DFT results

[DFT-HSE06] B3 AlP: theoretical lowest direct band-gap energy E_dir = 4.198 eV; vs experimental value: smallest direct gap = 3.62 eV (zincblende, 300 K, excitonic gap, photoluminescence)
[GLLB-SC] AlSb, under biaxial strain of +0.5% in the (001) plane: theoretical lowest direct band-gap energy E_dir = 2.594 eV; vs experimental value: unstrained AlSb (zincblende, F-43m): smallest direct gap = 2.3 eV (295 K, critical point E0, electroreflectance)
[PBE0@PBE] rock-salt SrS in No. 225, under biaxial strain of +1.2% in the (001) plane: theoretical lowest direct band-gap energy E_dir = 4.725 eV; vs experimental value: unstrained SrS (NaCl type, Fm-3m): smallest direct gap = 4.83 eV (single crystal, 2 K, direct gap at X point)
[PBE0@PBE] antifluorite Mg₂C: theoretical lowest direct band-gap energy E_dir = 2.827 eV
[DFT (LDA)] Li₂O in No. 225, pressurized to 2 GPa: theoretical lowest direct band-gap energy E_dir = 6.080 eV
[HSE06@PBE] hexagonal La2O2S in P-3m1: theoretical lowest direct band-gap energy E_dir = 4.782 eV
[DFT-PBEsol] β-Li₃Sb, under biaxial strain of -1.6% in the (001) plane: theoretical lowest direct band-gap energy E_dir = 2.505 eV; vs experimental value: Li3Sb (Fm-3m): smallest direct gap = 3.1 eV (film, optical)
[WC] InAlP₂ in No. 115, -1.2% uniaxial deformation along [100]: theoretical lowest direct band-gap energy E_dir = 1.594 eV; vs experimental value: Al0.5In0.5P (alloy, F-43m): smallest direct gap = 2.61 eV (film, 6e+17 carriers per cm³, p-type cladding layer in laser structure, photoreflectance)
[HSE06@PBE] BeSO4 in I-4, -2.4% biaxial strain in the (001) plane: theoretical lowest direct band-gap energy E_dir = 9.370 eV
[HSE06@PBE] GaAl₂P₂Sb in No. 156, +2% uniaxial deformation along [0001]: theoretical lowest direct band-gap energy E_dir = 1.232 eV
[HSE06@PBE] AgAlS2 in P3m1, +1.5% uniaxial strain along [0001], other dimensions held: theoretical lowest direct band-gap energy E_dir = 2.806 eV; vs experimental value: unstrained AgAlS2 (chalcopyrite, I-42d): band gap = 3.13 eV
[PBE0] ScInN₂ in No. 123, sheared by +1.2% between the [001] and [110] axes: theoretical lowest direct band-gap energy E_dir = 2.794 eV
[PBE0@PBE] wurtzite ZnS in No. 186: theoretical lowest direct band-gap energy E_dir = 4.222 eV; vs experimental value: band gap = 3.91 eV (2H, 2 K, gap at Gamma)
[PBE0@PBE] GeSiC2 in R3m, +2.4% biaxial strain in the (0001) plane, other dimensions held: theoretical lowest direct band-gap energy E_dir = 3.501 eV
[RPBE] zinc-blende BeSe in F-43m, -0.75% uniaxial strain along [111]: theoretical lowest direct band-gap energy E_dir = 4.477 eV; vs experimental value: unstrained BeSe (zincblende, F-43m): smallest direct gap = 5.5 eV (direct gap at zone centre)
[DFT-PBEsol] alpha-quartz SiO₂, biaxially strained by +3% in the (0001) plane, cell otherwise fixed: theoretical lowest direct band-gap energy E_dir = 5.883 eV; vs experimental value: unstrained SiO2 (P42/mnm): optical gap = 8.75 eV (single crystal, 290 K, optical absorption threshold)
[DFT-PBEsol] GaAl₂PSb₂ in No. 8, constrained to the GaAl₂PAs₂ lattice: theoretical lowest direct band-gap energy E_dir = 0.408 eV
[DFT-PBE] CsLuS₂ in No. 166: theoretical lowest direct band-gap energy E_dir = 2.776 eV
[DFT-PBEsol] NaI in No. 225: theoretical lowest direct band-gap energy E_dir = 3.603 eV; vs experimental value: band gap = 5.9 eV (rock salt, mostly low-temperature values)
[DFT (LDA)] YScGaN₃ in No. 156, biaxially strained by -2.25% in the (0001) plane, cell otherwise fixed: theoretical lowest direct band-gap energy E_dir = 1.570 eV
[PBE+D3(BJ)] ZnO in F-43m, +2% uniaxial strain along [001], other dimensions held: theoretical lowest direct band-gap energy E_dir = 0.839 eV; vs experimental value: unstrained ZnO (zinc blende, F-43m): band gap = 3.27 eV
[DFT-PBE] Ge₃Si in No. 115, under biaxial strain of -1.5% in the (001) plane: theoretical lowest direct band-gap energy E_dir = 0.710 eV
[DFT (LDA)] Al₄AsSb₃ in No. 115: theoretical lowest direct band-gap energy E_dir = 0.945 eV
[PBE+SOC] fluorite CdF2 in Fm-3m, at 2.5 GPa: theoretical lowest direct band-gap energy E_dir = 3.545 eV; vs experimental value: CdF2 (Fm-3m) at ambient pressure: smallest direct gap = 8.4 eV